Ca2Mg5Si8O22(OH)2 (C2/m) by r2SCAN+D3 -> ion-clamped dielectric constant 2.64
CeVO4 (I41/amd) by LDA -> atomic volume 13.7 Å³/atom; vs measured: volume = 14.73 Å³/atom (diffraction)
B1 HfN by vdW-DF2 -> atomic volume 12.4 Å³/atom; vs measured: volume = 11.53 Å³/atom (diffraction)
hexagonal close-packed Tl by RPBE -> a 3.683 Å, c-axis length 5.734 Å; vs measured: a = 3.457, c = 5.525 Å (293 K)
cubic Cu3N, with r2SCAN cell and atomic positions by r2SCANh -> computed smallest direct band-gap energy Eg,dir 1.43 eV; vs measured: Cu3N (cubic anti-ReO3, Pm-3m): smallest direct gap = 1.68 eV (film, 300 K, FTIR transmission and reflection)
zinc-blende CdS by HSE -> computed smallest direct band-gap energy Eg,dir 2.10 eV; vs measured: band gap = 2.4 eV (sphalerite)
honeycomb Li2IrO3 by r2SCANh -> computed bandgap energy 1.35 eV; vs measured: band gap = 0.34 eV (optical conductivity onset)
HgSb4S8 (C2/c) by RPBE (remark: it relaxed far from the starting structure) -> ion-clamped dielectric constant 3.99; vs measured: electronic permittivity = 7 (livingstonite, 295 K)
alpha-K2Hg3Sn2S8 by r2SCAN+rVV10 -> a 19.596 Å, unit-cell edge length b 9.959 Å, c-axis length 8.320 Å; vs measured: a = 19.563, b = 9.853, c = 8.467 Å (single crystal, single-crystal X-ray diffraction, on the paper's own axes)
ZnB12O14(OH)10 (P2_1/c), structure from r2SCAN with the rVV10 vdW correction by evGW0 -> computed smallest direct band-gap energy Eg,dir 9.93 eV
half-Heusler YPtSb by HSE -> formation energy from the elements -1.43 eV/atom
B6P (R-3m) by HSE06+D3 -> formation energy from the elements -0.33 eV/atom; vs measured: formation enthalpy = -129.7 kJ/mol (298 K, from white phosphorus; uncertainty up to 25 kcal/mol; assumed Debye temperature used, vapour equilibrium)
cubic perovskite RbCoF3 by AM05 (remark: the highest polar mode's) -> Γ-point TO mode frequency 356 cm^-1
FeSi-type MnSi by r2SCAN+D4 -> site-resolved spin magnetic moment of Mn 2.17 μ_B; vs measured: ordered moment = 0.4 μB (for Mn, roughly, in the limit of 0 K)
2H-SnS2, structure from r2SCAN with the rVV10 vdW correction by r2SCANh -> computed bandgap energy 2.33 eV; vs measured: band gap = 2.2 eV (2H, indirect)
Ba3Sr2Ti5O15 (C2/m), with r2SCAN cell and atomic positions by PBE0 -> computed bandgap energy 4.00 eV; vs measured: Ba0.6Sr0.4TiO3 (alloy, Pm-3m): optical gap = 3.1 eV (ceramic, UV-vis absorption)